First-principles data

1. Cs2GeCl2F2 in No. 42: DFT-r2SCAN clamped-ion permittivity ε∞ computed with the r2SCAN functional 2.72
2. NaSrCdAlS4 in Pc: DFT-r2SCAN clamped-ion permittivity ε∞ computed with the r2SCAN functional 4.45
3. InGaAl2N4 in No. 115: DFT-r2SCAN clamped-ion permittivity ε∞ computed with the r2SCAN functional 5.22
4. GeRuSe in No. 31: DFT-r2SCAN clamped-ion permittivity ε∞ computed with the r2SCAN functional 19.25
5. cesium iodate in No. 31: DFT-r2SCAN clamped-ion permittivity ε∞ computed with the r2SCAN functional 3.19
6. CsGeH3 in No. 160: DFT-r2SCAN clamped-ion permittivity ε∞ computed with the r2SCAN functional 4.01
7. CuAl2Si2As5 in P1: DFT-r2SCAN clamped-ion permittivity ε∞ computed with the r2SCAN functional 11.54
8. KY2AgO4 in P-3m1: DFT-r2SCAN clamped-ion permittivity ε∞ computed with the r2SCAN functional 3.94
9. CuBO2 in No. 119: DFT-r2SCAN clamped-ion permittivity ε∞ computed with the r2SCAN functional 5.99
10. cuprite (copper(I) oxide): DFT-r2SCAN clamped-ion permittivity ε∞ computed with the r2SCAN functional 8.42; vs observed: electronic permittivity = 6.46
11. copper aluminum ditelluride in No. 26: DFT-r2SCAN clamped-ion permittivity ε∞ computed with the r2SCAN functional 8.33
12. Mg31ZnO32 in No. 221: DFT-r2SCAN clamped-ion permittivity ε∞ computed with the r2SCAN functional 3.04
13. monoclinic scandia: DFT-r2SCAN clamped-ion permittivity ε∞ computed with the r2SCAN functional 4.63; vs observed: Sc2O3 (Ia-3): electronic permittivity = 4 (square of refractive index)
14. CsPdH3 in No. 71: DFT-r2SCAN clamped-ion permittivity ε∞ computed with the r2SCAN functional 3.35
15. MgAl3SiN5 in No. 4: DFT-r2SCAN clamped-ion permittivity ε∞ computed with the r2SCAN functional 4.15
16. Ba2Zn2BrF7 in No. 11: DFT-r2SCAN clamped-ion permittivity ε∞ computed with the r2SCAN functional 2.68
17. cadmium germanium arsenide in No. 33: DFT-r2SCAN clamped-ion permittivity ε∞ computed with the r2SCAN functional 13.19; vs observed: CdGeAs2 (amorphous): electronic permittivity = 14.3
18. KNa2As in No. 225: DFT-r2SCAN clamped-ion permittivity ε∞ computed with the r2SCAN functional 6.37
19. AlC2P in No. 122: DFT-r2SCAN clamped-ion permittivity ε∞ computed with the r2SCAN functional 6.96
20. CaV2O6 in P-3: DFT-r2SCAN clamped-ion permittivity ε∞ computed with the r2SCAN functional 4.29
21. Fe3RuS8 in No. 148: DFT-r2SCAN clamped-ion permittivity ε∞ computed with the r2SCAN functional 14.98
22. Cs2ZnSF2 in No. 62: DFT-r2SCAN clamped-ion permittivity ε∞ computed with the r2SCAN functional 2.92
23. BeGaBSe4 in No. 82: DFT-r2SCAN clamped-ion permittivity ε∞ computed with the r2SCAN functional 6.71
24. boron nitride in No. 186: DFT-r2SCAN clamped-ion permittivity ε∞ computed with the r2SCAN functional 3.14; vs observed: BN (F-43m): electronic permittivity = 4.5